DFT results

ordered Hf₀.₅Ti₀.₅Rh (P4/mmm), (1 0 2)-oriented surface / RPBE / CO adsorption energy (RPBE): -1.648 eV
Sr₂IrO₄ (Pbam), (1 2 1)-oriented surface / r2SCAN / E_surf: 1.0 J/m^2
LiSrP (P6₃/mmc) / r2SCAN / bulk modulus B_0: 48 GPa
Mg₂Rh₃Zn (Cmmm) / r2SCAN / mass density: 8.24 g/cm³ / E_hull (compound itself excluded from the hull): 0 meV per atom / cohesion energy: 4.00 eV/atom / density of states at the Fermi level: 0.48 per eV per atom
Zn₃CrN₄ (Pmn2₁), neutral missing N atom (V_N), N-rich / r2SCAN / E_form: 1.9 eV
Sr₄Ca₁₁CuO₁₆ (I4/mmm) / r²SCAN0 / formation enthalpy: -2.9 eV/atom
BiScO4 (P2/c) / HSEsol / calculated minimum direct energy gap: 2.92 eV / calculated E_g^SOC: 2.94 eV / mass density: 7.21 g/cm³ / E_hull (compound itself excluded from the hull): 32 meV per atom
LiTaTeO₆ (R3) / r²SCAN+rVV10 / V/N: 11 Å3/atom
Zr₄PdGa (I422), (3 3 2)-oriented surface / r2SCAN / work function: 3.9 eV
Sr₁₆LuRh₇Ta₈O₄₈ (I4/m), (1 1 0)-oriented surface / r2SCAN / E_surf: 1.3 J/m^2
SrSiTeO₆ (P312) / r2SCAN / mass density: 4.88 g/cm³ / E_hull (compound itself excluded from the hull): 9 meV per atom / cohesion energy: 5.17 eV/atom
orthorhombic CoP, (0 1 1)-oriented surface / RPBE (remark: on (011), next to Co) / E_a(H₂(g) dissociative adsorption, RPBE): 0.75 eV / RPBE energy of the H₂ dissociation transition state relative to the gas-phase molecule and clean surface: 0.75 eV / DFT-RPBE energy of side-by-side H₂ dissociation products: 0.75 eV
SrTi₂Bi₂O (P4/mmm) / r2SCAN / bulk modulus B_0: 69 GPa
double perovskite Ca₂FeSbO₆, (1 0 1̄)-oriented surface / r²SCAN+U / E_surf: 1.4 J/m^2
antifluorite Li₂O / r²SCAN+rVV10 / mass density: 2.09 g/cm³ / E_hull (compound itself excluded from the hull): -735 meV per atom / cohesion energy: 4.04 eV/atom; vs observed: density = 2.013 g/cm³ (given as specific gravity), cohesive energy = 279.5 kcal/mol, or 4.04 eV per atom (atomization energy per formula unit)
RaIr₂O₆ (P3̄1m) / r2SCAN / net magnetization: 0.0 μB/atom
Ca2P2S6 (P21/c), pH: 7 / a Pourbaix diagram (r²SCAN, with tabulated energies of ions and oxides) / Pourbaix decomposition energy at pH 7 and 0 V: 0.70 eV/atom / fraction of non-O, non-H atoms dissolved or released as gas at pH 7 and 0 V: 100 % / volume ratio of oxygen-containing solid products to the parent phase at pH 7 and 0 V: 0.0
K₂B₄O₅(OH)₄·H₂O (P1̄) / GW (G₀W₀@r²SCAN) / calculated E_g: 8.9 eV
BaSrCaWO₆ (I4̄), (1 1 0)-oriented surface / r2SCAN (remark: from the mean of two faces 1.4 eV apart; about 1.3 eV more on a face of like energy) / electron affinity at the semilocal level: 1.80 eV / semilocal ionization energy: 5.33 eV
Ta₂GaB (P6₃/mmc), no spin / r2SCAN / mass density: 12.39 g/cm³ / cohesion energy: 6.74 eV/atom / density of states at the Fermi level: 0.211 per eV per atom
ScTe (P6₃/mmc), (202̄3)-oriented surface / r²SCAN+rVV10 (remark: perhaps lowered by a distortion) / E_surf: 0.9 J/m^2
BaAlBO₄ (Cm), Pd replacing Al (Pd_Al) / r²SCAN, against HSE06's band edges / depth of the donor charge transition level from the CBM: 4.54 eV / acceptor ionization energy ΔE_A from the valence band edge: 2.49 eV / deepest defect level measured from the nearest band edge: 2.83 eV
Ag2HgGeSe4 (Pmn21) / r²SCAN+rVV10 / mass density: 6.43 g/cm³ / E_hull (compound itself excluded from the hull): 15 meV per atom / cohesion energy: 2.97 eV/atom
V₁₂O₂₉ (C2/m) / r2SCAN (remark: the magnetic order is undecided) / net magnetization: 0.0 μB/atom